According to r²SCAN+SOC, a neutral Ca-on-Ba antisite in BaCaIrGa (R3m) (28-atom cell) has a density of states within about 0.4 eV of the Fermi energy of 0.745 states/eV per atom.

At the PET-OMAD-S (machine-learned potential) level, orthorhombic Al2Ta3W3 (Pmm2) shows an incompressibility of 206 GPa.

According to DFT-PBEsol, orthorhombic Al4CuNiRu2 (Pmmm) has a calculated energy band gap of 0.00 eV.

According to DFT (LDA), tetragonal ordered Hg0.5Zn0.5Te (I-42d) has an atomic volume of 29.7 Å3/atom.

At the DFT-r2SCAN level, a (10-10) film of GaPt2Y (thickness t ≈ 11 Å (ordered-cell indices), Pd substitution at the outermost Pt sites) shows an electron work function of 3.45 eV.

At the v2-sregTM level, cubic SnNbTi2 (Fm-3m) shows a density of states within about 0.4 eV of the Fermi energy of 0.776 states/eV per atom.

At the DFT-r2SCAN level, a fluorine dopant on a nitrogen site (FN) in orthorhombic La3B2N4 (Immm) (1 out of 16) shows a density of states within about 0.4 eV of the Fermi energy of 0.160 states/eV per atom.

At the DFT-PBEsol level, In6Ga2PNAs6 (P1) shows a mixing energy relative to In3GaNAs3 and In3GaPAs3 in the Cm structure of 6.354 meV/atom.

According to r²SCAN+D3(BJ), a sheet of monoclinic PtHf3Se8 (C2/m) (1L) has a calculated energy band gap of 0.86 eV.

According to DFT-HSE06, a niobium dopant on a vanadium site (Nb(V)) in rhombohedral CoV3Ta2 (R-3m) (1 out of 12) has a density of states within about 0.4 eV of the Fermi energy of 0.754 states/eV per atom.

At the MACE-MPA-0 (machine-learned potential) level, Ni substituting for Co (site 1 of 3) in IrCo5Al6 (C2/m) (1 in 15) shows a substitution energy of -0.03 eV.

According to DFT-r2SCAN, monoclinic TlNa2As(010) (P2_1/m) (9.1 Å thick) has an EA of 2.87 eV.

According to vdW-DF2, orthorhombic Cu2SrO3 (Pmmn) (remark: doubtful: it includes the strain energy of another functional's geometry) has a ΔHf of -1.61 eV atom⁻¹.

At the HISS level, hexagonal MnNbAs (P-62m) (remark: not the ground state) shows a density of states within about 0.4 eV of the Fermi energy of 0.347 states/eV per atom, a spin polarization ratio near the Fermi energy of 9.14 % and a maximum site-projected spin moment of 4.018 μB.

At the DFT-HSE06 level, tetragonal Sn2V(100) (I4/mcm) (10.0 Å thick) shows an electron work function of 4.64 eV.

At the MS2 level, the neutral nitrogen interstitial (N(i)) in rhombohedral YSiO (R-3m) (pure-element reservoirs, 24-atom supercell) (remark: doubtful: it includes the strain energy of another functional's geometry) shows a formation enthalpy of 0.92 eV.

At the DFT (LDA) level, tetragonal SnRh2Y(100) (I4/mmm) (8.9 Å thick) shows a density of states within about 0.2 eV of the Fermi energy of 0.397 states/eV per atom.

According to PET-OMAD-S (machine-learned potential), rhombohedral PbNa2GeCl6 (R3) has an atomic volume of 27.0 Å3/atom.

According to DFT-HSE06, delafossite CuFeO2 (R-3m) has a maximum site-projected spin moment of 4.210 μB. Experimentally, CuFeO2 (R-3m) has an ordered moment of 4.4 μB (for Fe, by neutron diffraction).

According to DFT-PBEsol, the (110) surface of Au2Cu3 (Immm) (8.6 Å film) has an electron work function of 5.06 eV.

According to r²SCAN+SOC, a gallium dopant on a zinc site (GaZn) in hexagonal Zn2CoLa6 (P-62m) (1 out of 6) has a density of states within about 0.4 eV of the Fermi energy of 1.144 states/eV per atom.

According to MACE-MPA-0 (machine-learned potential), orthorhombic Ni4MnCr (Amm2) has a Hill-averaged shear modulus GH of 72.13 GPa, a Young's modulus (Voigt–Reuss–Hill average) of 185.3 GPa, a highest Γ-point phonon frequency of the simulation cell of 252.3 cm⁻¹, an isotropic Poisson ratio (VRH) of 0.284, a longitudinal wave velocity of the polycrystalline aggregate of 5.331 km s⁻¹ and a transverse sound velocity vt of the polycrystalline aggregate of 2.925 km s⁻¹.

At the optB88-vdW level, a gold dopant on a copper site (AuCu) in tetragonal Cu4RbSe3 (P4/mmm) (1 out of 16) shows a density of states within about 0.4 eV of the Fermi energy of 0.490 states/eV per atom.

At the r²SCAN+D3(BJ) level, rhombohedral Al4Cu(10-11) (R-3m) (12.1 Å thick) shows an electron work function of 4.30 eV.